First-principles data

pseudobrookite-type Sc2TiO5 was studied in DFT-HSE06, where its computed least direct gap equals 5.08 eV, its density equals 3.64 g/cm³ and its energy above competing phases equals 7 meV/atom.

Rb7BaSbTe3 (No. 71) was studied in DFT-HSE06, where its computed least direct gap equals 1.43 eV and its computed band gap with spin-orbit coupling equals 1.32 eV.

BaSr3Bi2O (No. 107) was studied in DFT-HSE06, where its computed least direct gap equals 1.25 eV.

Within DFT-HSE06, GdGa18B5N24 (No. 1) is found to have a computed least direct gap of 3.43 eV.

Ruddlesden-Popper SrLa2Al2O7 (I4/mmm) was studied in DFT-HSE06, where its computed least direct gap equals 4.68 eV and its computed band gap with spin-orbit coupling equals 4.38 eV.

Within DFT-HSE06, Cu2CdSiS4 (Pc) is found to have a computed least direct gap of 2.55 eV and a computed band gap with spin-orbit coupling of 2.54 eV. In experiments on Cu2CdSiS4 (Pmn21), the band gap is 2.52 eV (powder, UV/Vis/NIR diffuse reflectance). In experiments on Cu2CdSiS4 (orthorhombic, Pmn21), the band gap is 2.45 eV.

CaBiO2Cl (P21/m) was studied in DFT-HSE06, where its computed least direct gap equals 4.96 eV.

SrPbSi5N8 (No. 31) was studied in DFT-HSE06, where its computed least direct gap equals 4.01 eV and its density equals 4.96 g/cm³.

Within DFT-HSE06, HfGe2O6 (No. 15) is found to have a computed least direct gap of 5.93 eV and a computed band gap with spin-orbit coupling of 5.90 eV.

Within DFT-HSE06, Rb6Al3H4F11 (No. 25) is found to have a computed least direct gap of 6.94 eV and a computed band gap with spin-orbit coupling of 6.89 eV.

GaSbO3 (No. 148) was studied in DFT-HSE06, where its computed least direct gap equals 4.42 eV and its computed band gap with spin-orbit coupling equals 4.06 eV.

LiMgGeS3 (No. 162) was studied in DFT-HSE06, where its computed least direct gap equals 3.27 eV and its computed band gap with spin-orbit coupling equals 3.20 eV. Measurements on LiMgGeS3 (phase not stated) find a band gap of 3.18 eV.

Na2CaMo6Se8 (P1) was studied in DFT-HSE06, where its computed least direct gap equals 1.88 eV and its computed band gap with spin-orbit coupling equals 1.75 eV.

Within DFT-HSE06, dilithium molybdate (No. 148) is found to have a computed least direct gap of 6.00 eV.

Within DFT-HSE06, TaCu7P4 (No. 215) is found to have a computed least direct gap of 0.98 eV and a computed band gap with spin-orbit coupling of 0.68 eV.

Within DFT-HSE06, Hf2(CN2)N2 (No. 164) is found to have a computed least direct gap of 3.87 eV.